Computed values

According to r2SCAN meta-GGA, Si2GeS6 in Fdd2 (remark: doubtful) has an orientationally averaged effective hole mass (harmonic average) of 1.851 m_e.
At the DFT-LDA level, LiScAuGa in F-43m shows an orientationally averaged effective hole mass (harmonic average) of 0.392 m_e.
At the mBEEF level, Cs8AsPI2 in C2/m (remark: doubtful: the gap is so narrow that the bands may be inverted) shows an orientationally averaged effective hole mass (harmonic average) of 2.432 m_e.
At the PBEsol+U level, Zn2SnSe4 in I-42m shows an orientationally averaged effective hole mass (harmonic average) of 0.338 m_e.
At the MVS level, LiNbPtZn in F-43m shows an orientationally averaged effective hole mass (harmonic average) of 0.236 m_e.
At the r2SCAN+rVV10 level, ZrPt2S4Se2 in Cm (remark: doubtful: the cells may differ in a second way, such as a distortion that only some of them made, so their differences needn't come from the stated change) shows an orientationally averaged effective hole mass (harmonic average) of 1.691 m_e and a Γ-point frequency of the computational cell's topmost phonon branch of 361.4 1/cm.
According to r2SCAN meta-GGA, Cs2YSbTe4 in P2/m has an orientationally averaged effective hole mass (harmonic average) of 0.378 m_e.
At the r2SCAN meta-GGA level, nickel orthovanadate (Ni3V2O8) in P-1 shows an orientationally averaged effective hole mass (harmonic average) of 5.053 m_e and a largest local spin magnetic moment μ_spin of 1.647 μ_B. When Ni3V2O8 (Cmce) is measured, the ordered moment is 2.4 μB (single crystal, for Ni, 0.1 K, single-crystal neutron diffraction).
According to GGA-PBEsol, Ir4As4Se3S in R3 has an orientationally averaged effective hole mass (harmonic average) of 0.453 m_e, a modulus of rigidity (Hill average) of 108.5 GPa, a Hill-averaged Young's modulus of 270.4 GPa, an elastic modulus C11 of 310.5 GPa and an elastic modulus C12 of 94.82 GPa.
At the TASK level, lead hexafluorozirconate (PbZrF6) in Fm-3m shows an orientationally averaged effective hole mass (harmonic average) of 0.715 m_e.
According to r2SCAN-L, Ca2HgO2Cl2 in C2/m has an orientationally averaged effective hole mass (harmonic average) of 2.173 m_e.
At the DFT-LDA level, KLi4NBr2 in R-3m shows an orientationally averaged effective hole mass (harmonic average) of 1.012 m_e.
According to GGA-PBEsol, SrMg2P2O8 in R-3 (remark: doubtful) has an orientationally averaged effective hole mass (harmonic average) of 2.304 m_e.
At the SG4 level, Li2BeSiTe4 in I-4 shows an orientationally averaged effective hole mass (harmonic average) of 0.349 m_e.
At the r2SCAN meta-GGA level, ScCd2BiO6 in R3 shows an orientationally averaged effective hole mass (harmonic average) of 2.643 m_e.
At the DFT-LDA level, Al4PN3 in Pm-3m shows an orientationally averaged effective hole mass (harmonic average) of 0.435 m_e, a modulus of rigidity (Hill average) of 167.8 GPa, a Hill-averaged Young's modulus of 390.6 GPa, a Γ-point frequency of the computational cell's topmost phonon branch of 707.8 1/cm, a VRH Poisson's ratio of 0.164 and an isotropic aggregate VP of 10.60 km s⁻¹.
At the r2SCAN meta-GGA level, LiAuO2 in Cmcm (remark: doubtful) shows an orientationally averaged effective hole mass (harmonic average) of 1.909 m_e.
According to SCAN, CsNa2As in Fm-3m has an orientationally averaged effective hole mass (harmonic average) of 0.296 m_e.
According to HSE06 hybrid DFT, LuInC3N6 in R3c has an orientationally averaged effective hole mass (harmonic average) of 1.306 m_e, a modulus of rigidity (Hill average) of 29.15 GPa, a Hill-averaged Young's modulus of 78.25 GPa, a Γ-point frequency of the computational cell's topmost phonon branch of 2302 1/cm, a formation energy referenced to the R-3c phases of Lu2C3N6 and In2C3N6 of 7.650 meV per atom and a VRH Poisson's ratio of 0.342.
At the GGA-PBEsol level, In5AlP6 in P3m1 shows an orientationally averaged effective hole mass (harmonic average) of 0.197 m_e, a modulus of rigidity (Hill average) of 33.36 GPa, a Hill-averaged Young's modulus of 86.27 GPa, an elastic modulus C11 of 117.1 GPa and an elastic modulus C12 of 50.45 GPa.
At the r2SCAN+D3(BJ)-ATM level, NaAgTiF6 in P312 (remark: doubtful) shows an orientationally averaged effective hole mass (harmonic average) of 8.236 m_e.
According to HSE06 hybrid DFT, SrScInSnO6 in R3 (remark: doubtful) has an orientationally averaged effective hole mass (harmonic average) of 3.296 m_e.
According to GGA-PBEsol, LuCuOTe in P4/nmm (remark: doubtful) has an orientationally averaged effective hole mass (harmonic average) of 0.409 m_e.
According to r2SCAN+D3(BJ), Rb2CdF2Br2 in I4/mmm (remark: doubtful) has an orientationally averaged effective hole mass (harmonic average) of 2.065 m_e.